First-principles data

triclinic C11H15BO3 in P-1
functional: r2SCAN+rVV10
mean atomic volume: 8.2 Å^3/atom

monoclinic Co2O7V2 in P2_1/c
functional: r2SCAN+U
mean atomic volume: 11.7 Å^3/atom
experiment: volume 11.71 Å³/atom (diffraction)

Mg13Mn in C2/m
functional: r2SCAN
mean atomic volume: 22.2 Å^3/atom

trigonal BiNi2Se3 in P-3m1
functional: r2SCAN
mean atomic volume: 20.1 Å^3/atom

monoclinic N2Na3Os in P2_1/c
functional: r2SCAN
mean atomic volume: 16.9 Å^3/atom

monoclinic Cl5Ta in C2/m
functional: r2SCAN+rVV10
mean atomic volume: 26.1 Å^3/atom
experiment: volume 26.38 Å³/atom (193 K, diffraction)

Sc6Ru2Al in Immm
functional: r2SCAN
mean atomic volume: 20.7 Å^3/atom

Zr4Co3In16 in P4/mmm
functional: r2SCAN
mean atomic volume: 21.0 Å^3/atom

trigonal AuLaPdSn in P-3m1
functional: r2SCAN
mean atomic volume: 23.2 Å^3/atom

hexagonal O12SSi3Yb5 in P6_3/m
functional: r2SCAN
mean atomic volume: 12.6 Å^3/atom
experiment: volume 12.64 Å³/atom (diffraction)

triclinic Ni2Zn13 in P-1
functional: r2SCAN
mean atomic volume: 13.7 Å^3/atom

orthorhombic Ba2NiO5Pd in Cmc2_1
functional: r2SCAN+U
mean atomic volume: 15.1 Å^3/atom